Simulation summary

Na4CuTeO6 (space group P2/c, No. 13) / DFT (r2SCAN) / V/N 12 Å³ per atom
smirnite (Bi2O2(TeO3)), (100) surface plane / r2SCAN+rVV10 / ionisation energy 5.7 eV
trigonal Mg3Bi2 / DFT (r2SCAN) / total magnetic moment per atom 0.0 μB per atom
La5AuTe4 (space group I4/m, No. 87) / hybrid DFT (HSE06) / calculated E_gap 0.0 eV
η2-CuAl / DFT (r2SCAN) / root-mean-square Fermi speed ⟨v_F²⟩^(1/2) 11.04 10⁵ m/s / plasma energy along the a direction 6.51 eV / b-axis plasma energy ħω_p 7.15 eV / plasma frequency along the c axis 7.06 eV
Y2Ni15Cu2(10-14) surface (space group R-3m, No. 166) / DFT (r2SCAN) / E_surf 2.2 J/m^2
AgScSe2 (space group P-3m1) / hybrid DFT (HSE06) / calculated E_gap 1.6 eV
SrSiN2 (space group P2_1/c, No. 14) / hybrid DFT (HSE06) / calculated minimum direct band gap 4.27 eV / calculated Eg (with SOC) 4.12 eV; vs expt.: band gap = 4.2 eV (powder, diffuse reflectance)
CoSn3Ge8Te12 (space group P1) / r2SCAN+rVV10 / formation enthalpy -0.1 eV atom⁻¹
ZrGeTe(001) surface (space group P4/nmm, No. 129) / RPBE / RPBE adsorption energy of H 0.91 eV
LaNi3 (space group R-3m, No. 166) / DFT (r2SCAN) / V/N 15 Å³ per atom; vs expt.: volume = 15.56 Å³/atom (diffraction)
Ba2La2Se5 (space group Cmcm, No. 63) / hybrid DFT (HSE06) / calculated minimum direct band gap 2.29 eV / calculated Eg (with SOC) 2.13 eV
Eu3Ag2 (space group P4/mbm, No. 127) / DFT (r2SCAN) / total magnetic moment per atom 4.5 μB per atom
Pt15CuSi8 (space group I-4m2, No. 119), dilute Cu dopant / DFT (r2SCAN) (remark: with the Cu on Si) / impurity solution enthalpy -0.08 eV / dissolution energy per dopant atom at saturation 0.08 eV / volume change per dopant atom 0.2 Å³ / vacancy–solute binding energy Eb -0.28 eV
Hg3BeS4 (space group I-42m, No. 121) / hybrid DFT (HSE06) / calculated minimum direct band gap 1.41 eV
CaSbO3 (space group P2_1/c, No. 14) / hybrid DFT (HSE06) / calculated minimum direct band gap 3.15 eV / ρ 5.25 g/cm^3 / energy relative to competing phases 153 meV per atom
PdSc7Hf16N16 (space group Fmmm, No. 69), no spin / DFT (r2SCAN) / formation enthalpy -1.5 eV atom⁻¹
ScAl2Ge (space group P4/mmm, No. 123) / r2SCAN+rVV10 / total magnetic moment per atom 0.0 μB per atom
Ti3Ag2(001) surface (space group I4/mmm, No. 139) / DFT (r2SCAN) / E_surf 0.9 J/m^2
AgGaTeSe (space group I212121) / r2SCAN+rVV10 / ρ 5.86 g/cm^3 / energy relative to competing phases 15 meV per atom / cohesive energy per atom 3.25 eV atom⁻¹
CuPt2Se4 (space group Fd-3m, No. 227) / r2SCAN+rVV10 / modulus of rigidity 28 GPa / Young's modulus of elasticity 77 GPa
MgMo2O7 (space group P2_1/c, No. 14) / hybrid DFT (HSE06) / ε_inf 2.81 / wavenumber of the lowest optical phonon at the Γ point 37 1/cm / highest zone-centre phonon wavenumber with the longitudinal-optical (LO) correction 1064 1/cm
Ag16Sn7IrTe16Se8 (space group Pm, No. 6) / r2SCAN+rVV10 / V/N 30 Å³ per atom
Bi4Te5S (space group R-3m) / r2SCAN+rVV10 / hydrogenic donor ionization energy ED 0.8 meV / aB* of a hydrogen-like donor 151.9 angstrom / effective static dielectric constant seen by a point charge 59.2
Hf3Al3N(111) surface (space group Fd-3m, No. 227) / DFT (r2SCAN) / E_surf 1.8 J/m^2
Hf4Zr3N8(20-1) surface (space group C2/m, No. 12) / DFT (r2SCAN) (remark: on the HfZr2N4 side of (20−1), C next to Zr, H to N) / r2SCAN final-state (FS) energy of CH4 split into neighbouring adsorbates 0.01 eV
RbPbAsO4 (space group P2_1/m, No. 11) / derived from HSE06, and from the study of self-trapping (r2SCAN, with the carrier's self-interaction removed), with any spin-orbit correction / calculated bandgap with any SOC correction, minus the depth of the hole polaron level 2.75 eV
Ca2GdO3 (space group P-3m1, No. 164), helium interstitial (He_i) / DFT (r2SCAN) / E_bind (single He interstitial) -1.69 eV / excess volume of the cell with one added He atom over the pristine cell 5.4 Å³ / change in total magnetization of the cell upon insertion of one He atom 0.32 Bohr magnetons
InGaAsP (space group R3m) / r2SCAN+rVV10 / formation enthalpy -0.3 eV atom⁻¹
La6Ir3Cd (space group P21/m) / r2SCAN+rVV10 / total magnetic moment per atom 0.0 μB per atom
GaAlO3 (space group Pna2_1, No. 33) / DFT (r2SCAN) / V/N 10 Å³ per atom
HoSbTe3 (space group R3m, No. 160) / r2SCAN+rVV10 / bulk elastic modulus 32 GPa